DFT results

According to AM05, Y2PdPb (P21/m) has a density of states within about 0.4 eV of the Fermi level of 0.563 states/eV per atom.
At the HSE06+D3(BJ) level, a nanosheet of In1 Sb2 Se1 (double layer, interlayer rotation 180°, Sb at the Se top site) (remark: doubtful) shows a work function of 5.33 eV.
According to GGA-PBEsol, Ca2Mg4Se3S3 (P2/m) (1 + 1 superlattice) has a formation energy of -1.59 eV/atom.
According to GGA-PBEsol, Cs1 Ho1 S2 (R-3m) (remark: not the ground state) has a volume of 27.8 Å³/atom.
According to optPBE-vdW, Mo1 Nb2 S8 Zr1 (Cm) (remark: doubtful: it includes the strain energy of another functional's geometry) has a formation energy of -1.19 eV/atom.
At the r²SCAN level, B1 C2 Mo1 W1 (Imm2) (m/n superlattice, m = 3, n = 3) (remark: doubtful: the cells may differ in a second way, such as a distortion that only some of them made, so their differences needn't come from the stated change) shows a mean distance from W to its 8 nearest neighbours of 2.306 Å and a mean distance from Mo to its 8 nearest neighbours of 2.313 Å.
At the r²SCAN level, Ca2AuN (Cmcm) shows a density of 6.111 g/cm³, a mean distance to the nearest neighbour of 2.522 Å, a lattice constant a of 3.548 Å, a lattice constant b of 18.12 Å, a lattice constant c of 4.923 Å and a mean distance from Au to its 2 nearest neighbours of 2.867 Å. In the lab, it shows a = 3.581, b = 18.064, c = 4.919 Å (diffraction, on the paper's own axes).
According to MACE-MPA-0 (machine-learned potential), Co4 Ga1 In1 Nb4 (Pmc21) (m/n superlattice, m = 2, n = 2) has a formation energy of -0.19 eV/atom.
At the r²SCAN level, Ba1 Pb2 (P-3m1) shows an elastic constant C44 of 24.67 GPa, a Poisson's ratio (Hill average) of 0.282, a longitudinal speed of sound in a polycrystal of 2.638 km/s, a transverse speed of sound in a polycrystal of 1.454 km/s and an elastic Debye temperature of 143.5 K.
According to GGA-PBEsol, Cu1 Hf2 Pd1 (P21/m) (m/n superlattice, m = 4, n = 4) has a formation energy of -0.41 eV/atom.
At the GGA-PBEsol level, Al2 Co2 Ga2 Mn1 (P4mm) (m/n superlattice, m = 1, n = 1) shows a density of states within about 0.4 eV of the Fermi level of 0.641 states/eV per atom, a spin polarisation near the Fermi level of -28.55 %, a largest spin moment on one atom of 1.656 μB, a magnetocrystalline anisotropy (positive for an easy axis) of 0.015 meV/atom, a magnetocrystalline anisotropy per volume (positive for an easy axis) of 0.189 MJ/m³ and an orbital moment of the most magnetic element of 0.033 μB.
According to GGA-PBEsol, Co1 Ni1 (P4/nmm) (m/n superlattice, m = 4, n = 4) has a density of 9.428 g/cm³, a mean distance to the nearest neighbour of 2.442 Å, a lattice constant a of 2.444 Å, a lattice constant c of 13.88 Å, a mean distance from Ni to its 12 nearest neighbours of 2.450 Å and a mean distance from Co to its 12 nearest neighbours of 2.444 Å.
At the HSE06+D3 level, germanium disulfide (P21/c) shows a volume of 25.6 Å³/atom. Experimentally, GeS2 (I-42d) has a volume of 22.88 Å³/atom (diffraction).
At the vdW-DF level, a nanosheet of As1 Ni2 Se2 (two monolayers in the same orientation, selenium above selenium) shows a density of states within about 0.2 eV of the Fermi level of 0.538 states/eV per atom.
At the GGA-PBEsol level, Ag2 Au2 Ge1 O4 Sn1 (P-1) (m/n superlattice, m = 2, n = 2) (remark: doubtful) shows a hole mass (harmonic mean over directions) of 0.415 m_e.
At the r²SCAN level, tetragonal lanthanum fluoride selenide shows a hole mass (harmonic mean over directions) of 0.501 m_e.
At the r²SCAN+D3(BJ) level, HfTiTe4 (P2/m) shows a density of states within about 0.4 eV of the Fermi level of 0.381 states/eV per atom.
According to PET-OMat-S+D3(BJ) (machine-learned potential), Cd2 Hg1 Mg1 Se4 (I-4) (m/n superlattice, m = 1, n = 1) has a formation energy of -0.61 eV/atom.
At the WC level, IrNi4 (I4/m) shows a calculated band gap of 0.00 eV.
At the RPA@r²SCAN level, Ru2BC (P-6m2) (2 + 2 superlattice) shows a formation energy of 0.12 eV/atom.
At the N12-SX level, a nanosheet of boron monoselenide (2L, θ = 180°, Se atop Se) shows a calculated smallest direct gap of 4.087 eV.
According to GGA-PBEsol, Ge2 Ta2 Ti1 Zr1 (I4mm) has a formation energy of -0.59 eV/atom.
At the GGA-PBEsol level, RuTe2 (Pa-3) shows a volume of 21.6 Å³/atom. Experiment gives it a volume of 21.75 Å³/atom (diffraction).
According to GGA-PBEsol, ordered Al0.5In0.5Se (Pmmn) (m/n superlattice, m = 2, n = 2) has a volume of 23.3 Å³/atom.
At the AFQMC level, 3C-SiC (F-43m) shows a volume of 10.4 Å³/atom. Experimentally, SiC (F-43m) has a volume of 10.35 Å³/atom (diffraction).
At the MVS level, AlB2-type yttrium diboride shows a density of states within about 0.4 eV of the Fermi level of 0.272 states/eV per atom.
At the GGA-PBEsol level, Ga1 Hf1 In1 Ti1 (P4mm) shows a density of states within about 0.4 eV of the Fermi level of 0.717 states/eV per atom and a highest zone-centre vibration of the computed cell of 249.8 cm⁻¹.
At the SevenNet-l3i5 (machine-learned potential) level, Mo1 Ni3 (Pm-3m) shows a Poisson's ratio (Hill average) of 0.394, a longitudinal speed of sound in a polycrystal of 5.916 km/s, a transverse speed of sound in a polycrystal of 2.473 km/s and an elastic Debye temperature of 364.8 K.
According to GGA-PBEsol, Ir1 Mg2 Ru1 Zn2 (Amm2) (m/n superlattice, m = 1, n = 1) has a density of states within about 0.4 eV of the Fermi level of 0.570 states/eV per atom, a spin polarisation near the Fermi level of -9.16 % and a largest spin moment on one atom of 0.427 μB.
According to GGA-PBEsol, Al2SbAs (Cmmm) (1 + 1 superlattice) has an onset of strong absorption (10 per μm) of 2.327 eV, a reflectance at 589 nm of 37.24 %, a refractive index at 589 nm of 4.120, an extinction coefficient at 589 nm of 0.210, a refractive index at 193 nm of 0.893 and an extinction coefficient at 193 nm of 2.384.
At the r²SCAN+D3(BJ) level, Se1 Te1 Zr1 (P-3m1) shows a formation energy of -1.32 eV/atom.
At the RPA@r²SCAN level, rhenium ditelluride (P63/mmc) shows a formation energy of 0.15 eV/atom.